MnSc2VO6 (space group R3, #146) | DFT (r2SCAN) (remark: the magnetic order is undecided) | maximum local moment m_max 3.91 μB | magnetization 0.00 T
LiSr2Rh (space group Fm-3m, #225) | hybrid DFT (HSE06) | computed bandgap energy 0.00 eV
CrPt4CuZn4 (space group P4mm, #99) | DFT (PBE) | calculated density 13.44 g/cm³ | energy above the convex hull of competing phases 55 meV per atom | cohesion energy 3.82 eV per atom | D(EF) 0.33 per eV per atom
Ta2CN (space group R-3m, #166), compare: mixture | DFT (LDA) | DFT-LDA atomic volume 10.60 A^3/atom | E_f (LDA) -1.021 eV per atom
LaNiO3 (space group Pnma) | DFT (r2SCAN) | magnetization M 0.20 μB/atom
Ag12Te5S2 (space group P6/mmm, #191) | DFT (PBE) | mean atomic volume 23.2 A^3/atom
CaCo2MnO6 (space group P-6c2, #188) | DFT (r2SCAN) | formation energy -2.00 eV per atom
Al2UO6 (space group P-31m, #162) | r2SCAN+U | compression modulus 226 GPa
Li4Mo3O8 (space group R3m, #160) | DFT (r2SCAN) | shear modulus G 88 GPa | Young's modulus 219 GPa
BaSn2 (space group P21/m, #11), no spin | DFT (PBE) | mean atomic volume 38.9 A^3/atom; vs measured: BaSn2 (P-3m1): volume = 34.65 Å³/atom (293 K, diffraction)
Li2PtO3 (space group C2/m, #12) | DD-r2SCANH with spin-orbit coupling | bandgap difference (lowest direct − fundamental, DD-r2SCANH) 0.06 eV
Sr2PtCrO6 (space group P21/c) | DFT (r2SCAN) | calculated density 7.29 g/cm³ | energy above the convex hull of competing phases 117 meV per atom | cohesion energy 5.14 eV per atom
Ba3MgMn2O6 (space group C2, #5) | hybrid DFT (HSE06) | computed minimum direct band gap 2.84 eV
LaNi4RhH6 (space group P3m1) | DFT (r2SCAN) | formation energy -0.23 eV per atom
CaHBO3 (space group P21, #4) | hybrid DFT (HSE06) | computed bandgap energy 6.28 eV
BaMnO2 (space group P41212, #92) | a study of an altermagnet's splitting in HSE06 (with r2SCAN's k-mesh correction) (remark: from a coarse k-mesh) | mean altermagnetic spin-splitting energy calculated with the HSE06 hybrid functional 0.017 eV